| Compound | Symmetry | Case | Theory | Remark | Result | measured |
|---|---|---|---|---|---|---|
| monoclinic La2GaN3 (001) surface | C2/c, #15 | 5.9 Å slab | HISS | doubtful: it includes the strain energy of another functional's geometry | surface formation energy 1.46 J m-2 | - |
| monoclinic Zr2Ni7 | C2/m, #12 | - | r2SCAN | - | volume per atom 12.6 Å³ per atom | volume = 12.76 Å³/atom (diffraction) |
| Mg2C | Fm-3m | Se substituting for Mg, 3.85% Se | HSE06 | doubtful: the cell's symmetry or starting geometry may have kept it from a lower structure | lattice parameter a 5.449 Å; average nearest-neighbor distance at the 4-coordinate dopant site 2.405 Å; ΔV_atom/V_atom 1.929 % | - |
| hexagonal MgCo6P4 | P-6m2, #187 | P-site Te (9-fold site), 1 out of 12 | r2SCAN | - | ΔE_sub 3.73 eV | - |
| tetragonal GdZnAsO (100) surface | P4/nmm, #129 | 5.9 Å slab | HSE06 | - | magnetic moment 1.75 Bohr magnetons per atom | - |
| Ca2YCu2 | P4/mbm | - | r2SCAN | - | lattice parameter a 7.448 Å; cell parameter along the c axis 4.515 Å | - |
| cubic NbNiSn (110) surface | F-43m, #216 | 10.5 Å slab | HSE06 | - | mean density of states in a window of roughly ±0.2 eV centred on E_F 0.294 states/eV per atom | - |
| monoclinic CuSe2Cl | P21/c, #14 | nanosheet, number of layers: 1 | rVV10 | - | ionization potential 5.65 eV | - |
| A15-type V3Ge | - | Ge-site As, 1 out of 8 | BEEF-vdW | - | mean density of states in a window of roughly ±0.4 eV centred on E_F 1.278 states/eV per atom | - |
| cubic MgPtNiAl | F-43m, #216 | neutral Pt vacancy, supercell of 32 atoms | PBEsol | - | mean density of states in a window of roughly ±0.4 eV centred on E_F 0.442 states/eV per atom | - |
| monoclinic Y4AlS6 | C2, #5 | - | PET-MAD-S 1.6 (machine-learned potential) | - | volume per atom 22.0 Å³ per atom | - |
| SrCdNi6O8 | Pm-3 | - | r2SCAN | - | mean density of states in a window of roughly ±0.4 eV centred on E_F 0.336 states/eV per atom; enthalpy of mixing ΔH_mix from the Pm-3n end members CdNi3O4 and SrNi3O4 -7.247 meV atom⁻¹ | - |